{"formula": "HfSiC2", "sg": "P63mc", "case": "on the lattice of TiSiC2", "xc": "DFT-HSE06", "theoretical band gap [eV]": 1.64}
{"formula": "Ge1 Se1", "case": "two-dimensional (2D) nanosheet, +1% in-plane biaxial strain", "xc": "DFT (LDA)", "energy relative to the unstrained cell [meV/atom]": 1.672, "mean in-plane stress, positive in tension [N/m]": 0.485}
{"formula": "alpha-quartz GeO2", "sg": "P3221", "case": "+1% biaxial strain in the (0001) plane", "xc": "DFT-PBEsol", "volume [Å³ per atom]": 13.8, "measured": "unstrained GeO2 (P3121): volume 13.54 Å³/atom (298 K, diffraction)"}
{"formula": "ScGaAl2N4", "sg": "P-42m", "xc": "DFT-PBEsol", "elastic constant C13 [GPa]": 151.0, "elastic constant C33 [GPa]": 243.3, "elastic constant C44 [GPa]": 109.5}